DFT results

Task: estimate the SevenNet-l3i5 (machine-learned potential) result for monoclinic Hf2Mo (C2/m) (remark: doubtful: it relaxed to a cell whose proportions differ from the given one's by over 8%).
Answer: volume 20.0 Å³/atom

Task: estimate the OFR2 result for rhombohedral RbYbSe2 (R-3m) (biaxial ε∥ = +1%, (0001) plane).
Answer: volume 29.0 Å³/atom

Task: estimate the PBEsol result for monoclinic Cr3W6Ta2 (C2/m).
Answer: volume 14.9 Å³/atom

Q: What does MACE-MPA-0 (machine-learned potential) give for cubic CsCoO2 (Fd-3m)?
A: The volume is 19.6 Å³/atom.

Q: What does PBEsol give for tetragonal Ca5Pb4Al (P4/mmm) (pressurized to 2 GPa)?
A: The volume is 26.7 Å³/atom.

Task: estimate the r2SCAN result for tetragonal NiCu7 (I4/mmm).
Answer: volume 11.3 Å³/atom

Q: What does LDA give for Na3In3Ga2N6 (P-6)?
A: The volume is 14.1 Å³/atom.

Task: estimate the SevenNet-0 (machine-learned potential) result for Hf6CN2 (P-31m) (-0.5% biaxial strain in the (10-10) plane).
Answer: volume 15.7 Å³/atom

Q: What does rVV10 give for C6H16O14 (P-1)?
A: The volume is 7.4 Å³/atom.
As measured, it has a volume of 7.50 Å³/atom (295 K, diffraction).

Task: estimate the r2SCAN result for rhombohedral CaMgC2N4 (R-3m).
Answer: volume 12.6 Å³/atom

Task: estimate the MS-PBEl result for cubic InAlO3 (Pm-3m).
Answer: volume 10.1 Å³/atom

Q: What does PBEsol give for triclinic Ag5PdAl (P1)?
A: The volume is 16.0 Å³/atom.

Q: What does HSE06 give for AuCu3-type UPb3 (Pm-3m) (remark: not the ground state; doubtful: the cell isn't fully relaxed)?
A: The volume is 29.2 Å³/atom.
Measurements on it find a volume of 27.49 Å³/atom (diffraction).

Q: What does SevenNet-0 (machine-learned potential) give for tetragonal ordered Sr2.5Ca0.5Cd2 (P4/mmm) (biaxial ε∥ = +1%, (001) plane)?
A: The volume is 37.2 Å³/atom.

Q: What does MACE-MPA-0 (machine-learned potential) give for tetragonal CuNb2Sb3 (P-4m2)?
A: The volume is 20.0 Å³/atom.

Q: What does revM06 give for trigonal CsPO2 (P3_121)?
A: The volume is 22.9 Å³/atom.

Task: estimate the PET-MAD-S 1.6 (machine-learned potential) result for orthorhombic Cu2ZnGeS4 (Ama2) (biaxial ε∥ = -1%, (001) plane).
Answer: volume 18.4 Å³/atom

Task: estimate the SevenNet-l3i5 (machine-learned potential) result for tetragonal Ba2AgLiTe2F2 (P-4m2).
Answer: volume 25.6 Å³/atom

Q: What does rigid-ion Morse (force field) give for tetragonal Ba2ZrSnO6 (P4/mmm)?
A: The volume is 14.4 Å³/atom.

Q: What does PBEsol give for orthorhombic ordered In0.875Ga0.125P0.25As0.75 (Pmm2) (biaxial ε∥ = -1%, (001) plane)?
A: The volume is 26.6 Å³/atom.

Task: estimate the PET-OMat-S (machine-learned potential) result for cubic Cu2FeAl (Fm-3m) (remark: not the ground state).
Answer: volume 12.6 Å³/atom

Q: What does SevenNet-l3i5 (machine-learned potential) give for rhombohedral ordered Mg0.25Hg0.75S0.5Se0.5 (R3m)?
A: The volume is 27.9 Å³/atom.

Task: estimate the PBEsol result for tetragonal Cs2FeBrF6 (I4/mmm) (uniaxial [110] strain of +2.4%).
Answer: volume 20.2 Å³/atom

Q: What does PET-OMat-S (machine-learned potential) give for rhombohedral Ba3Te2O9 (R-3m)?
A: The volume is 15.2 Å³/atom.
Experimentally, Ba3Te2O9 (P63/mmc) has a volume of 15.19 Å³/atom (diffraction).

Q: What does HSE12s give for orthorhombic ordered Ta1.5Nb0.5WAg (Pmm2)?
A: The volume is 17.3 Å³/atom.

Task: estimate the PBEsol result for trigonal PtAl5 (P-3m1).
Answer: volume 15.8 Å³/atom

Q: What does r2SCAN+D3(BJ) give for rhombohedral Sb2Te3 (R-3m) (biaxial ε∥ = -0.75%, (10-10) plane)?
A: The volume is 31.3 Å³/atom.

Q: What does LDA give for tetragonal CaMgNiGa2 (P4/mmm)?
A: The volume is 19.0 Å³/atom.

Task: estimate the PET-MAD-S 1.6 (machine-learned potential) result for trigonal Ir7Ge2Si2 (P3m1).
Answer: volume 15.1 Å³/atom

Q: What does HSE06 give for trigonal Bi2CN2O2 (P-3m1) (biaxial ε∥ = -2.4%, (10-10) plane)?
A: The volume is 15.2 Å³/atom.

Task: estimate the HSE03 result for Sr2PtAuAl12 (I4/mmm).
Answer: volume 20.2 Å³/atom

Q: What does AM05 give for cubic ScTa3 (Fm-3m)?
A: The volume is 18.4 Å³/atom.